Calculated properties

1. ScBi2GaO6 (space group R-3): PBEsol (remark: without LO-TO splitting) highest optical phonon frequency at Γ 666 cm^-1
2. ordered Y3In0.5Al0.5N4 (space group No. 12), ε_[100] = -0.75%, uniaxial: PET-OMAD-S (machine-learned potential) (remark: without LO-TO splitting) highest optical phonon frequency at Γ 607 cm^-1
3. Y2O2Te (space group I4/mmm), +2% biaxial strain in the (001) plane, other dimensions held: PBEsol (remark: without LO-TO splitting) highest optical phonon frequency at Γ 488 cm^-1
4. ordered InSe0.75S0.25 (space group No. 156): PET-OMAD-S+D3(BJ) (machine-learned potential) (remark: without LO-TO splitting) highest optical phonon frequency at Γ 268 cm^-1
5. W2Mo (space group No. 164), (0001) in-plane biaxial strain of +3%, no out-of-plane cell relaxation: PET-MAD-S 1.6 (machine-learned potential) (remark: without LO-TO splitting) highest optical phonon frequency at Γ 175 cm^-1
6. ordered Ge0.25Si0.75 (space group No. 160): optB86b-vdW (remark: without LO-TO splitting) highest optical phonon frequency at Γ 488 cm^-1; vs experiment: Ge0.25Si0.75 (diamond-type random alloy, Fd-3m): highest zone-centre phonon = 502 cm⁻¹ (film, 300 K, Raman scattering)
7. TaSi4C5 (space group No. 160): PET-OMAD-S (machine-learned potential) (remark: without LO-TO splitting) highest optical phonon frequency at Γ 863 cm^-1
8. zinc-blende InSb, (001) in-plane biaxial strain of +3%, no out-of-plane cell relaxation: PET-OMat-S (machine-learned potential) (remark: without LO-TO splitting) highest optical phonon frequency at Γ 148 cm^-1; vs experiment: unstrained InSb (zinc blende, F-43m): highest zone-centre phonon = 180 cm⁻¹ (Raman spectroscopy)
9. ordered Mg0.5Zn0.5O (space group No. 115): SevenNet-0 (machine-learned potential) (remark: without LO-TO splitting) highest optical phonon frequency at Γ 514 cm^-1
10. RbNbO3 (space group No. 38), fixed KNbO3 cell: PBEsol (remark: without LO-TO splitting) highest optical phonon frequency at Γ 560 cm^-1
11. ThGa2 (space group No. 141): MACE-MPA-0 (machine-learned potential) (remark: without LO-TO splitting) highest optical phonon frequency at Γ 257 cm^-1
12. Fe3ZnN (space group Pm-3m): MACE-MPA-0 (machine-learned potential) (remark: without LO-TO splitting) highest optical phonon frequency at Γ 474 cm^-1